DFT results

compound	symmetry	case	method	calculated Eg [eV]	experimental value
indium bismuthide (010) surface	Pmmn	11.3 Å thick film	DFT (PBEsol)	0.0	-
calcium copper arsenide CaCu₂As₂	P3̄m1	-	HSE06 hybrid DFT	0.0	-
MgPd₂Zn intermetallic	P4/mmm	(110) slab, 6.2 Å thick film	DFT (PBEsol)	0.0	-
Hf3Ti2N5	I4/mmm	(001) surface, 11.0 Å film	PBEsol+DMFT	0.0	-
TaO2	I41/a	(110) surface, 10.2 Å film	DFT (PBEsol)	0.0	TaO2 (P42/mnm): band gap = 0.3 eV (film, spectroscopic ellipsometry)
YAgSe2	P-3m1	(11-20) surface, 16.1 Å film	HSE06 hybrid DFT	2.3	-
RuRh8	-	(100) film, about 8 Å thick ({110} on the underlying cubic axes), with Co for the outermost Rh	r2SCAN meta-GGA	0.0	-
Ni₂AgSn intermetallic	Ama2	(100) slab, 6.6 Å thick film	HSE06 hybrid DFT	0.0	-
lanthanum copper phosphide LaCu₃P₂	C2/m	(100) slab, 13.2 Å thick film	HSE06 hybrid DFT	0.0	-
MgCe	Pm-3m	-	HSE06 hybrid DFT	0.0	band gap = 0 eV (CsCl type, a metal, no gap)
Ta2Ge	I4/mcm	(101) surface, 8.0 Å film	r2SCAN meta-GGA	0.0	bulk Ta2Ge (phase not stated): band gap = 0 eV (a metal, no gap)
Zr₄TiIn₃ intermetallic	I4/mmm	(100) slab, 6.5 Å thick film	r2SCAN meta-GGA	0.0	-